Computed values

PET-MAD-S 1.6 (machine-learned potential) run on tetragonal BaFLiS (P4/nmm, tetragonal) (remark: without LO-TO splitting) finished: top optical phonon = 444 cm-1
r²SCAN run on tetragonal Au₄GePd₄ (I4/mmm, tetragonal) (remark: without LO-TO splitting) finished: top optical phonon = 179 cm-1
Stillinger-Weber (force field) run on tetragonal Cd₅S₃Te₂ (I4̄m2, tetragonal) (remark: without LO-TO splitting) finished: top optical phonon = 374 cm-1
CHGNet 0.3.0 (machine-learned potential) run on orthorhombic Cu₂In (Cmcm, orthorhombic), +1.5% biaxial strain parallel to (001) (remark: without LO-TO splitting) finished: top optical phonon = 207 cm-1
PET-OMat-S (machine-learned potential) run on orthorhombic Pd₄Sn (Cmmm, orthorhombic) (remark: without LO-TO splitting) finished: top optical phonon = 199 cm-1
r²SCAN+D3(BJ) run on monoclinic Hf₃S₅Se (Cm, monoclinic) (remark: without LO-TO splitting) finished: top optical phonon = 333 cm-1
r²SCAN run on hexagonal AlCLuO (P6₃mc, hexagonal) (remark: without LO-TO splitting) finished: top optical phonon = 806 cm-1
r²SCAN run on orthorhombic GeMgO₄Zn (Imma, orthorhombic) (remark: without LO-TO splitting) finished: top optical phonon = 715 cm-1
GGA-PBEsol run on α-C₂La (remark: without LO-TO splitting) finished: top optical phonon = 1656 cm-1
rev-vdW-DF2 run on ZnSiN2 (R3m) (remark: without LO-TO splitting) finished: top optical phonon = 982 cm-1
DFT-LDA run on tetragonal AgBa₂O₄Sc (P4/mmm, tetragonal) (remark: without LO-TO splitting) finished: top optical phonon = 649 cm-1
GGA-PBEsol run on orthorhombic Ag₂BaS₄Si (I222, orthorhombic), in the BaAg₂SiSe₄ lattice (remark: without LO-TO splitting) finished: top optical phonon = 459 cm-1
MACE-MPA-0 (machine-learned potential) run on trigonal C₂Nb₃P₂Ti (P3m1, trigonal) (remark: without LO-TO splitting) finished: top optical phonon = 537 cm-1
GGA-PBEsol run on AgNO3 (R3c) (remark: without LO-TO splitting) finished: top optical phonon = 1289 cm-1
MACE-MPA-0 (machine-learned potential) run on tetragonal GdNSn (P4/nmm, tetragonal), 1 GPa (remark: without LO-TO splitting) finished: top optical phonon = 489 cm-1
GGA-PBEsol run on monoclinic LuNbO₄ (C2/m, monoclinic) (remark: without LO-TO splitting) finished: top optical phonon = 847 cm-1
GGA-PBEsol run on tetragonal Ga₂O₆Pb₃ (I4/mmm, tetragonal) (remark: without LO-TO splitting) finished: top optical phonon = 567 cm-1
r²SCAN run on FeCu4S4 (I-42m), at 4.5 GPa (remark: without LO-TO splitting) finished: top optical phonon = 399 cm-1
DFT-LDA run on rhombohedral NbS₂ (R3̄m, rhombohedral) (remark: without LO-TO splitting) finished: top optical phonon = 408 cm-1; vs measured: NbS2 (3-layer polytype, R3m): highest zone-centre phonon 450 cm⁻¹ (Raman spectroscopy)
r²SCAN run on AgCu (Pm-3m) (remark: without LO-TO splitting) finished: top optical phonon = 190 cm-1
GGA-PBEsol run on RbGe2N2I3 (Pmmn) (remark: without LO-TO splitting) finished: top optical phonon = 676 cm-1
GGA-PBEsol run on Ca3La2 (R-3m), at 6 GPa (remark: without LO-TO splitting) finished: top optical phonon = 196 cm-1
GGA-PBEsol run on tetragonal GeS₂ (I4̄2d, tetragonal), (110) in-plane biaxial strain of +2.4%, no out-of-plane cell relaxation (remark: without LO-TO splitting) finished: top optical phonon = 387 cm-1
GGA-PBEsol run on cubic Mg₄SSe₃ (Pm3̄m, cubic), uniaxial strain ∥ [001]: -0.5% (remark: without LO-TO splitting) finished: top optical phonon = 252 cm-1
GGA-PBEsol run on ZrNi6Al (P4/mmm) (remark: without LO-TO splitting) finished: top optical phonon = 337 cm-1
r²SCAN run on tetragonal Al₈CoFeHf₂ (I4/mmm, tetragonal) (remark: without LO-TO splitting) finished: top optical phonon = 432 cm-1
GGA-PBEsol run on tetragonal Cr₇Mn (I4/mmm, tetragonal) (remark: doubtful; without LO-TO splitting) finished: top optical phonon = 332 cm-1
HSE run on tetragonal Nb₃Zr₄ (I4/mmm, tetragonal) (remark: without LO-TO splitting) finished: top optical phonon = 175 cm-1
MACE-MPA-0 (machine-learned potential) run on trigonal AsBaO₆Ru (P312, trigonal) (remark: not the ground state; without LO-TO splitting) finished: top optical phonon = 646 cm-1
r²SCAN+D3(BJ) run on YbOCl (R-3m), at 2 GPa (remark: without LO-TO splitting) finished: top optical phonon = 473 cm-1
GGA-PBEsol run on orthorhombic NZn₂ (Pnnm, orthorhombic) (remark: without LO-TO splitting) finished: top optical phonon = 395 cm-1
r²SCAN run on cubic Cu₄RuTa (F4̄3m, cubic) (remark: without LO-TO splitting) finished: top optical phonon = 399 cm-1